With GGA-PBEsol, we obtain for ordered Hg$_{0.75}$Zn$_{0.25}$Se [Amm2] a volume of 27.3 Å³/atom.
With GGA-PBEsol, we obtain for HfPd$_2$In [P4/mmm] a volume of 17.7 Å³/atom.
With r²SCAN, we obtain for Ni$_2$P [I4/mcm] a volume of 11.5 Å³/atom. When Ni2P (P-62m) is measured, the volume is 11.17 Å³/atom (diffraction).
Calculations on Zr3Ru3Ge2Si [P-62m] with r2SCAN+rVV10 yield a volume of 16.1 Å³/atom.
With HSE06, we obtain for Pb$_4$SnSe$_3$Te$_2$ [I4mm] ((001) biaxial strain, ε = +1%) a volume of 31.8 Å³/atom.
With MACE-MPA-0 (machine-learned potential), we obtain for SiO$_2$ [P6$_3$22] (uniaxial strain ε = -2% along [1$\bar{1}$00]) a volume of 15.5 Å³/atom. Experimentally, unstrained SiO2 (P3221) has a volume of 12.56 Å³/atom (diffraction).
With MACE-MPA-0 (machine-learned potential), we obtain for NiAlSn [F$\bar{4}$3m] a volume of 17.5 Å³/atom.
Calculations on C$_3$H$_6$N$_8$ [P$\bar{1}$] (pressure: 2 GPa) with PET-OMAD-S+D3(BJ) (machine-learned potential) yield a volume of 7.5 Å³/atom. Experimentally, C3H6N8 (P-1) at ambient pressure has a volume of 8.57 Å³/atom (150 K, diffraction).